## cubic CuBr in Fm-3m
r2SCAN+D4 results
V/N: 19 A^3/atom
lab value: CuBr (F-43m): volume 23.09 Å³/atom (diffraction)

## orthorhombic Mn3K4F12 in Cmmm
DFT (PBE) results
V/N: 16 A^3/atom
lab value: Mn3K4F12 (I41/amd): volume 14.97 Å³/atom (diffraction)

## tetragonal RuFeSr2O6 in I4/mmm
r2SCAN meta-GGA results
V/N: 12 A^3/atom

## monoclinic PaN2 in C2/m
r2SCAN meta-GGA results
V/N: 13 A^3/atom

## monoclinic MnMg2LiO4 in C2/c
r2SCAN+U results
V/N: 9 A^3/atom

## tetragonal Al5PtTi2La in I4mm
r2SCAN meta-GGA results
V/N: 18 A^3/atom

## monoclinic TiGa2I6 in P2_1/c
r2SCAN+D4 results
V/N: 35 A^3/atom

## K2Fe3As4 in Ibam
r2SCAN meta-GGA results
V/N: 23 A^3/atom

## tetragonal SnCdCs2Te4 in I-42m
r2SCAN+rVV10 results
V/N: 39 A^3/atom

## CsTl2GaF6 in Cm
HSE06 hybrid DFT results
V/N: 20 A^3/atom

## rhombohedral SnIn3AgP4 in R3m
r2SCAN+rVV10 results
V/N: 25 A^3/atom

## rhombohedral Mn2Na2Cl3F3 in R32
r2SCAN meta-GGA results
V/N: 18 A^3/atom

## orthorhombic CuI2Cl4 in Iba2
r2SCAN+rVV10 results
V/N: 29 A^3/atom

## RbMnO2 in P21/m
r2SCAN+U+rVV10 results
V/N: 15 A^3/atom

## orthorhombic Bi2CdSrK2 in Pmc2_1
r2SCAN+rVV10 results
V/N: 35 A^3/atom

## CuZrF6 in I4/m
r2SCAN+rVV10 results
V/N: 15 A^3/atom

## monoclinic Hg3O2I in C2/m
r2SCAN+D4 results
V/N: 23 A^3/atom

## monoclinic Cr3Be2CuO12 in C2
DFT (PBE) results
V/N: 15 A^3/atom

## triclinic Cs3NiO6 in P-1
r2SCAN+U results
V/N: 23 A^3/atom

## tetragonal TiMnO2F2 in I4_1md
r2SCAN+U results
V/N: 12 A^3/atom

## hexagonal AuBaP in P6_3/mmc
r2SCAN+rVV10 results
V/N: 25 A^3/atom

## hexagonal IrLaI in P6_3/mmc
r2SCAN+rVV10 results
V/N: 32 A^3/atom

## tetragonal AlGe2 in P4_2/ncm
r2SCAN meta-GGA results
V/N: 24 A^3/atom

## RuB3 in P-6m2
DFT (PBEsol) results
V/N: 8 A^3/atom

## tetragonal PdBa4F10 in I4/m, no spin
HSE06 hybrid DFT results
V/N: 18 A^3/atom

## LaSc2N3 in P-3m1
r2SCAN meta-GGA results
V/N: 14 A^3/atom

## tetragonal Ni2K5F12 in P4/m
r2SCAN+U results
V/N: 15 A^3/atom

## Rb2TlSb3 in R3m
r2SCAN+rVV10 results
V/N: 37 A^3/atom

## tetragonal CuNa2KO2 in I4mm
r2SCAN meta-GGA results
V/N: 17 A^3/atom

## Ti4C3N in Pm-3m
DFT-LDA results
V/N: 10 A^3/atom

## monoclinic WMgO4 in C2
DFT (PBE) results
V/N: 27 A^3/atom
lab value: WMgO4 (P2/c): volume 11.00 Å³/atom (diffraction)

## tetragonal InK4Br5 in I4/m
HSEsol results
V/N: 35 A^3/atom